First-principles data

Crystal; Symmetry; Case; expt.; Theory; Result
trigonal BaSi2; P-3m1; -; a = 4.061, c = 5.293 Å (polycrystal, powder XRD), density = 4.26 g/cm³ (high-pressure form, EuGe2 type); GGA-PBEsol; "lattice constant a 4.036 Å; lattice constant c 5.197 Å; density 4.383 g/cm³; mean distance to the nearest neighbour 2.696 Å; shortest distance from Ba to another atom 3.269 Å"
Ba2CuSi; R3m; -; -; r²SCAN; energy of formation -0.32 eV/atom
SiC; Imm2; -; SiC (24-layer polytype, R3m): volume = 10.37 Å³/atom (diffraction); HSE03; volume 10.8 Å³/atom
AuBrI3Tl; Cc; -; -; rVV10; bulk modulus 17 GPa
Pt3Si; I4/mcm; -; Pt3Si (phase not stated): formation enthalpy = -210.9 kJ/mol, or -0.5464 eV/atom; PET-OMAD-S (machine-learned potential); energy of formation -0.52 eV/atom
Ca2LaRhSr; P4/mmm; -; -; r2SCAN+rVV10; volume 36.5 Å³/atom
Ba3Bi2Ca3H3Sb; R32; at a pressure of 4 GPa; -; MACE-MPA-0 (machine-learned potential); lowest optical phonon at the zone centre (negative if imaginary) 36.57 cm⁻¹
Cd2InLiS4; I-42m; -; -; SevenNet-0 (machine-learned potential); volume 24.8 Å³/atom